GGA-PBEsol run on B2 HfCo (space group Pm3̄m) (remark: not the ground state) finished: mean atomic volume = 15.2 Å^3/atom [observed: volume 15.84 Å³/atom (diffraction)]
r²SCAN+rVV10 run on trigonal ScGeBi₃Te₇ (space group P3m1), neutral vacant Te site (Va_Te) (site 4 of 7), 36-atom host supercell finished: average outward displacement of the defect's nearest neighbors = -0.242 Å, largest displacement magnitude among host-lattice atoms = 0.251 Å
GGA-PBEsol run on rhombohedral PbGeCSi (space group R3m) finished: DOS near EF (about ±0.4 eV) = 0.096 states/eV per atom
r²SCAN+rVV10 run on 15R-ZnS, Bi on the S site (Bi_S) (site 4 of 5), 1 out of 20 (remark: doubtful: it includes the strain energy of another functional's geometry) finished: substitution energy = 4.07 eV
r²SCAN run on tetragonal Cs₂LiAgCl₄ (space group P4mm) (remark: doubtful: it includes the strain energy of another functional's geometry) finished: CsAgCl₂–CsLiCl₂ mixing energy (P4/nmm endmembers as reference) = 4.091 meV atom⁻¹
PET-OMat-S (machine-learned potential) run on cubic Co₃Fe (space group Pm3̄m) finished: isotropic aggregate VP = 5.705 km/s, S-wave velocity of the polycrystalline material = 2.952 km/s, Debye temperature derived from elastic moduli = 441.6 K
GGA-PBEsol run on β-Ge₃N₄ (space group P6₃/m), (0001) surface, 7.7 Å thick finished: average nearest-neighbor distance ⟨dNN⟩ = 1.812 Å, slab thickness d between the centres of the outermost atoms = 6.901 Å, minimum atomic pair distance r_min = 1.746 Å
r²SCAN run on orthorhombic HfSnO₄ (space group Pmma) finished: hole effective mass mh* harmonically averaged over directions = 4.022 mₑ